First-principles data

## BaPbHf2S6 (space group Pmn2_1, no. 31)
QSGW with the vertex results
QP energy gap at the vertex-corrected QSGW level: 2.20 eV
minimum direct band gap from QSGW with vertex corrections: 2.35 eV

## ZnAl2GeSb4 (space group I-4, no. 82)
QSGW with the vertex results
QP energy gap at the vertex-corrected QSGW level: 0.80 eV
minimum direct band gap from QSGW with vertex corrections: 0.98 eV

## LiBeSb (space group P6_3mc, no. 186)
QSGW with the vertex results
QP energy gap at the vertex-corrected QSGW level: 1.55 eV
minimum direct band gap from QSGW with vertex corrections: 2.00 eV

## MoB2O6 (space group C2, no. 5)
QSGW with the vertex results
QP energy gap at the vertex-corrected QSGW level: 8.38 eV
minimum direct band gap from QSGW with vertex corrections: 8.46 eV

## TiCl2 (titanium dichloride) (space group P6_3/mmc, no. 194)
QSGW with the vertex results
QP energy gap at the vertex-corrected QSGW level: 1.32 eV
minimum direct band gap from QSGW with vertex corrections: 1.50 eV

## 3C-silicon carbide (space group F-43m, no. 216)
QSGW with the vertex results
QP energy gap at the vertex-corrected QSGW level: 2.78 eV
minimum direct band gap from QSGW with vertex corrections: 6.12 eV
experiment: band gap 2.36 eV (3C, approximate), smallest direct gap 6.0 eV (cubic, 300 K)

## (HXe)(CN) (space group R3m, no. 160)
QSGW with the vertex results
QP energy gap at the vertex-corrected QSGW level: 6.78 eV
minimum direct band gap from QSGW with vertex corrections: 6.85 eV

## Sr2GaNbO6 (space group Fm-3m)
QSGW with the vertex results
QP energy gap at the vertex-corrected QSGW level: 6.06 eV
minimum direct band gap from QSGW with vertex corrections: 6.06 eV
experiment: Sr2GaNbO6 (I4/m): band gap 3.8 eV (powder, diffuse reflectance)